{"compound": "ordered MnSe0.5Te0.5", "space_group": "No. 10", "method": "revTPSS", "magnetization M [Bohr magnetons per atom]": 0.00}
{"compound": "Ag3Co3Fe2", "space_group": "No. 99", "system": "cell parameters taken from Fe2Co3Cu3", "method": "r2SCAN", "magnetization M [Bohr magnetons per atom]": 1.34}
{"compound": "V7SbO12", "space_group": "No. 12", "method": "r2SCAN", "magnetization M [Bohr magnetons per atom]": 0.70}
{"compound": "cubic Heusler GaMnNi2", "system": "under uniaxial strain of +1.5% in the [111] direction", "method": "PBE", "magnetization M [Bohr magnetons per atom]": 1.02, "measured": "unstrained GaMnNi2 (Fm-3m): saturation moment per atom = 1 μB (bulk samples)"}
{"compound": "MgCoO2", "space_group": "R-3m", "method": "LDA (VWN)", "magnetization M [Bohr magnetons per atom]": 0.75}
{"compound": "Zn4PtFeMn2", "space_group": "No. 47", "method": "PBE", "magnetization M [Bohr magnetons per atom]": 1.04}
{"compound": "Co2W", "space_group": "No. 139", "method": "PBE", "magnetization M [Bohr magnetons per atom]": 0.75}
{"compound": "CaCu5-type Ni5La", "method": "vdW-DF", "remark": "doubtful: the smearing may have much effect on the result", "magnetization M [Bohr magnetons per atom]": 0.18}
{"compound": "NbTiO4", "space_group": "No. 115", "method": "SCAN", "magnetization M [Bohr magnetons per atom]": 0.17}
{"compound": "Ag3Co", "space_group": "No. 187", "method": "RPBE", "magnetization M [Bohr magnetons per atom]": 0.46}
{"compound": "Al2NiMn", "space_group": "No. 123", "method": "PBEsol", "magnetization M [Bohr magnetons per atom]": 0.54, "measured": "Ni0.5Mn0.5Al (alloy, Pm-3m): saturation moment per atom = 0.385 μB (4 K, vibrating sample magnetometry)"}
{"compound": "Fe2Zr", "space_group": "No. 227", "system": "cell parameters taken from ZrV2", "method": "PBEsol", "magnetization M [Bohr magnetons per atom]": 1.13, "measured": "unstrained Fe2Zr (cubic Laves, Fd-3m): saturation moment per atom = 1.04 μB (polycrystal, 4.2 K, saturation magnetization)"}
{"compound": "PdCo6", "space_group": "No. 12", "method": "PBEsol", "magnetization M [Bohr magnetons per atom]": 1.46}
{"compound": "VS2", "system": "nanosheet, cell parameters taken from WS2", "method": "PBEsol", "magnetization M [Bohr magnetons per atom]": 0.27}
{"compound": "γ′-Fe4C", "system": "(111)-layered antiferromagnetic order", "method": "LDA", "magnetization M [Bohr magnetons per atom]": 0.00}
{"compound": "FeMgRb2F6", "space_group": "No. 166", "method": "r2SCAN", "magnetization M [Bohr magnetons per atom]": 0.40}